MgZnSn4O10 (Amm2), -2% biaxial strain in the (001) plane by DFT (r2SCAN) => volume 12.8 Å³ per atom
Al₂B₆Fe₂₀Mg (Fm3̄m) by DFT (PBE) => volume 10.4 Å³ per atom
trigonal tellurium (P3₂21) by DFT (r2SCAN) => volume 35.7 Å³ per atom [expt.: volume 33.99 Å³/atom (diffraction)]
Au₂GeS₄Zn (I4̄2m) by MACE-MPA-0 (machine-learned potential) => volume 21.8 Å³ per atom
O₆PbSrTi₂ (I4̄2m), at 8 GPa by MACE-MPA-0 (machine-learned potential) => volume 11.9 Å³ per atom
GaN₅Sc₄ (R3m) by DFT (LDA) => volume 13.4 Å³ per atom
CHfNNb (P6̄m2) by PET-MAD-S 1.6 (machine-learned potential) => volume 13.5 Å³ per atom
NbO₄V (Pc), -0.8% biaxial strain in the (001) plane by CHGNet 0.3.0 (machine-learned potential) => volume 11.6 Å³ per atom
Mo₂S₃Se (P3m1), +3% biaxial strain in the (0001) plane by GFN1-xTB (tight binding) (remark: doubtful: it relaxed to a cell whose proportions differ from the given one's by over 8%) => volume 19.4 Å³ per atom
InGaS2 (P-6m2) by PBE+D4 => volume 23.6 Å³ per atom
Cd3ZnS2Se2 (Pm) by Stillinger-Weber (force field) => volume 25.0 Å³ per atom
AlB₂N₂P (Cm), -1% biaxial strain in the (001) plane by r²SCAN+D3(BJ) => volume 11.1 Å³ per atom